{"formula": "Fe3 Ni2", "sg": "C2/m, no. 12", "observed": "Fe0.6Ni0.4 (alloy, Fm-3m): saturation moment per atom 1.673 μB (5 K, SQUID magnetometry)", "xc": "r²SCAN", "magnetic moment [Bohr magnetons per atom]": 1.92}
{"formula": "Hg3 Mg1 S6 Zn2", "sg": "P3m1, no. 156", "case": "under uniaxial strain of -2.25% in the [0001] direction, other dimensions fixed", "xc": "HSE06@PBE", "calculated direct band gap [eV]": 1.315}
{"formula": "Ag1 H2 Li1 O2", "sg": "Pma2, no. 28", "xc": "PW91", "remark": "doubtful", "directionally averaged hole effective mass (harmonic mean) [mₑ]": 2.097}
{"formula": "Al1 Ga2 Lu1 S6", "sg": "R3, no. 146", "xc": "SevenNet-l3i5+D3(BJ) (machine-learned potential)", "formation energy [eV per atom]": -1.12}
{"formula": "As1 Mo1 P1", "sg": "Cmc21, no. 36", "case": "under uniaxial strain of +3.6% in the [100] direction", "xc": "GGA-PBE", "density of states within about 0.2 eV of the Fermi energy [states/eV per atom]": 0.220, "energy relative to the unstrained structure [meV/atom]": 13.47, "tension-positive uniaxial stress [GPa]": 7.414}
{"formula": "Cr2P", "sg": "I41/amd", "xc": "PET-OMat-S (machine-learned potential)", "remark": "without LO-TO splitting", "top zone-centre optical mode [cm^-1]": 349}
{"formula": "F4 K1 Na1 Ni1", "sg": "I4mm, no. 107", "case": "under uniaxial strain of +1% in the [110] direction", "xc": "PET-OMat-S+D3(BJ) (machine-learned potential)", "mean atomic volume [Å^3/atom]": 14.2}
{"formula": "Hf1 N7 Ta2 W4", "sg": "C2/m, no. 12", "xc": "SevenNet-0 (machine-learned potential)", "Voigt–Reuss–Hill shear modulus [GPa]": 80.20, "polycrystalline Young's modulus (Hill) [GPa]": 220.6, "VRH Poisson's ratio": 0.376, "speed of sound (longitudinal, polycrystalline) [km s⁻¹]": 5.130, "isotropic aggregate VS [km s⁻¹]": 2.290, "Debye temperature from elastic wave velocities [K]": 349.6}
{"formula": "As1 Br1 Mn2", "sg": "R3m, no. 160", "xc": "rev-vdW-DF2", "lattice parameter a [Å]": 3.722, "lattice parameter c [Å]": 21.28, "theoretical density [g/cc]": 5.167, "mean nearest-neighbour (NN) spacing [Å]": 2.475}
{"formula": "Br6 Cd1 Cs2 Pb1", "sg": "Fm-3m, no. 225", "case": "-2% (001) biaxial strain", "xc": "GGA-PBEsol", "theoretical density [g/cc]": 4.998, "mean nearest-neighbour (NN) spacing [Å]": 2.969, "shortest Br–neighbor distance in the first coordination shell [Å]": 2.677, "longest Br–X distance (X = first-shell neighbor) [Å]": 2.948, "strain along the (001) plane normal [%]": 1.117}
{"formula": "O6 Ru1 Sr2 Zr1", "sg": "I4/m, no. 87", "xc": "MACE-MPA-0 (machine-learned potential)", "remark": "without LO-TO splitting", "top zone-centre optical mode [cm^-1]": 720}
{"formula": "L12 ZrIr3", "sg": "Pm-3m", "case": "-0.5% biaxial strain in the (001) plane", "observed": "unstrained ZrIr3 (Pm-3m): volume 15.29 Å³/atom (diffraction)", "xc": "GGA-PBE", "mean atomic volume [Å^3/atom]": 15.7}
{"formula": "WTe2", "case": "sheet", "xc": "HSE06@PBE", "EA [eV]": 3.25}
{"formula": "BaSrSi4", "sg": "P2/m", "xc": "GGA-PBEsol", "lattice parameter a [Å]": 5.129, "lattice parameter b [Å]": 4.008, "lattice parameter c [Å]": 6.946, "theoretical density [g/cc]": 3.922, "mean nearest-neighbour (NN) spacing [Å]": 2.662, "lattice parameter β (conventional cell) [°]": 90.21}
{"formula": "CaTaB4C4", "sg": "P4/m", "xc": "GGA-PBEsol", "calculated E_gap [eV]": 0.00}
{"formula": "Y3Mn2Tl4Ga5", "sg": "Immm", "xc": "GGA-PBE", "mean atomic volume [Å^3/atom]": 21.4}
{"formula": "Ir1 Pt1", "sg": "R-3m, no. 166", "xc": "LAK", "formation energy [eV per atom]": 0.10}
{"formula": "Al1 Ga1 O3", "sg": "Cm, no. 8", "observed": "Al1 Ga1 O3 (alloy, R-3c): band gap 6.45 eV (film, XPS energy-loss onset)", "xc": "GLLB-SC", "calculated direct band gap [eV]": 5.628}
{"formula": "NiAs-type PtSb", "sg": "P63/mmc", "observed": "volume 20.20 Å³/atom (diffraction)", "xc": "r²SCAN", "mean atomic volume [Å^3/atom]": 20.9}
{"formula": "Ag1 I3 K2", "sg": "P-3m1, no. 164", "observed": "Ag1 I3 K2 (Pnma): volume 38.52 Å³/atom (diffraction)", "xc": "GGA-PBEsol", "mean atomic volume [Å^3/atom]": 36.4}
{"formula": "Cr3 Li1 O8", "sg": "Pnnm, no. 58", "case": "under uniaxial strain of +1% in the [001] direction", "xc": "GGA-PBEsol", "remark": "not the ground state", "mean atomic volume [Å^3/atom]": 11.6}
{"formula": "ordered GaSe0.5S0.5", "case": "2D form", "xc": "HSE", "remark": "doubtful", "EA [eV]": 3.55}
{"formula": "Al5P2As3", "sg": "R3m", "xc": "DFT-LDA", "remark": "doubtful: it includes the strain energy of another functional's geometry", "formation energy [eV per atom]": -0.51}
{"formula": "Sr6GaN5", "sg": "P63/mcm", "case": "+1% biaxial strain in the (0001) plane", "xc": "GGA-PBEsol", "remark": "doubtful: the gap is so narrow that the bands may be inverted", "directionally averaged hole effective mass (harmonic mean) [mₑ]": 2.162}